Calculated properties

We ran DFT-PBE on Ce4AuPdCu2 (space group Pmmm) (at 1 GPa) and found that its lattice parameter a is 4.138 Å, its unit-cell edge length b is 6.401 Å, its unit-cell edge length c is 6.409 Å, its theoretical density is 9.692 g/cm3, its mean distance to the closest neighbouring atom is 2.964 Å and its smallest first-neighbour distance of palladium is 3.108 Å.
We ran DFT-PBE on 3C-SiC (space group F-43m) (-1% uniaxial strain along [001]) and found that its average volume per atom is 10 Å^3/atom. Experiment gives unstrained SiC (F-43m) a volume of 10.35 Å³/atom (diffraction).
We ran PBE+D3(BJ) on Mo4SSe7 (space group No. 8) (-0.8% [010] uniaxial strain) and found that its hole effective mass (harmonic mean over directions) is 0.923 mₑ, its strain-induced change in total energy is 0.766 meV per atom and its uniaxial stress (tension positive) is -1.486 GPa.
When LiAgCO3 (space group No. 6) is calculated with DFT (LDA) (remark: doubtful: it includes the strain energy of another functional's geometry), the formation energy is -1.4 eV/atom.
When FeCl3 (space group No. 221) (at p = 6 GPa) is calculated with DFT-PBE, the magnetic moment per atom is 0.0 Bohr magnetons per atom.
We ran LAK on a sheet of LiO4Br and found that its electron affinity χ is 4.5 eV.
We ran DFT-PBE on TiBiFe2O6 (space group R3) (-2.25% uniaxial strain along [11-20]) and found that its theoretical VBM–CBM gap is 0.0 eV.
When GeSi7C8 (space group No. 160) is calculated with DFT-PBEsol, the hole effective mass (harmonic mean over directions) is 0.622 mₑ.
When Pb4SSeTe2 (space group No. 6) is calculated with DFT (LDA), the effective mass of electrons is 0.14 mₑ.
We ran rigid-ion Morse (force field) on cubic SrTiO3 (space group Pm-3m) (+3% biaxial strain in the (001) plane) and found that its lowest zone-centre optic mode frequency (negative when imaginary) is 154.0 cm⁻¹.
When Pb2SnSe3 (space group No. 63) is calculated with DFT-PBEsol, the theoretical density is 7.696 g/cm3, the mean distance to the closest neighbouring atom is 2.991 Å, the lattice parameter a is 6.059 Å, the unit-cell edge length b is 18.10 Å and the unit-cell edge length c is 6.060 Å.
We ran WC on Ga3Te2S (space group P-3m1) (P3m1 order with 17% unlike pairs) (remark: doubtful: a label or description may not fit the structure that was computed) and found that its DOS within ~0.4 eV of E_F is 0.378 states/eV per atom.
We ran DFT-PBEsol on Zr2AgC (space group No. 194) (lattice fixed to that of Zr2InC) and found that its DOS within ~0.2 eV of E_F is 0.864 states/eV per atom.
We ran DFT-r2SCAN on Cs2TiPCl (space group No. 187) and found that its formation energy is -1.0 eV/atom.
We ran HSEsol on InGa2ScN4 (space group No. 156) (+0.5% [0001] uniaxial strain) and found that its theoretical min. direct gap is 2.189 eV.
We ran DFT-PBE on CoNiB2 (space group No. 31) (uniaxially strained by -1.5% along [100], zero transverse strain) and found that its mean distance to the closest neighbouring atom is 1.947 Å, its smallest first-neighbour distance of cobalt is 2.085 Å and its largest Co–ligand distance in the first coordination shell is 2.128 Å.